Calculated properties

Sn2Ti2Sc2O (space group I4/mmm) / vdW-DF-C09 / DOS within ~0.4 eV of EF 0.860 states/eV per atom
TaV5W6, (001) film, about 13 Å thick ({110} on the underlying cubic axes), with Ti for the outermost V / HISS / calculated energy band gap 0.00 eV
B31 nickel monosilicide / PET-OMat-S (machine-learned potential) / mean atomic volume 12.1 Å3/atom [experimental value: volume = 12.15 Å³/atom (diffraction)]
SiSn (space group P2/m), neutral Sn vacancy defect (next to 3 Si and 1 Sn), 24-atom supercell / DFT (r2SCAN) / DOS within ~0.4 eV of EF 0.232 states/eV per atom
(100)-oriented ZrHf2Sc8 surface (space group P-1), 15.8 Å thick layer / DFT (PBEsol) / γ_surf 1.31 J m-2
Sn2Au2CuAg (space group Immm) / PET-OMat-S (machine-learned potential) / E_f -0.10 eV atom⁻¹
(001)-oriented AlY surface (space group Cmcm), 4.4 Å thick layer / rev-vdW-DF2 / DOS within ~0.2 eV of EF 1.225 states/eV per atom
h-ditungsten trinitride, two-dimensional structure, number of layers: 3 / r2SCAN+D3(BJ) / mean nearest-neighbour distance 2.045 Å / thickness d from the bottommost to the topmost atom 20.55 Å / average interlayer distance d 7.707 Å
beta-Cr2N (space group P-31m), (10-10) surface, 4.1 Å film / DFT (r2SCAN) / calculated energy band gap 0.00 eV [experimental value: bulk Cr2N (P-31m): band gap = 0 eV (metallic, no gap)]
RuCaO4 (space group I4_1/amd), neutral H interstitial, 48-atom supercell / DFT (r2SCAN) / total spin moment per cell 1 μB / largest single-site spin moment (m_max) 0.892 μB
Sn2ScLa9 (space group P4/mmm), In replacing Sn, site fraction 1/4 / AM05 (remark: doubtful: it includes the strain energy of another functional's geometry) / substitution energy E_sub 0.70 eV
(001)-oriented MoTi5 surface (space group P-1), 13.2 Å thick layer / EAM (force field) / γ_surf 1.29 J m-2
FeMnB2 (space group Amm2), neutral antisite Mn on the Fe sublattice, 24-atom supercell, referenced to the pure elements / DFT (r2SCAN) / E_f -0.36 eV
Hf4ZrS5Se5 (space group Cm), sheet, 1 layer / r2SCAN+rVV10 (remark: doubtful) / electron affinity (EA) 5.01 eV
MnNbAs (space group P-62m) / DFT (r2SCAN) (remark: not the ground state; doubtful) / elastic stiffness coefficient c44 90.92 GPa / isotropic Poisson ratio (VRH) 0.298 / longitudinal sound velocity vl (polycrystalline) 5.256 km s⁻¹ / shear sound speed (polycrystalline) 2.820 km s⁻¹ / ΘD (elastic) 376.6 K
Re2SSe2Te (space group P-1), two-dimensional structure, number of layers: 2 / DFT-LDA / calculated energy band gap 1.03 eV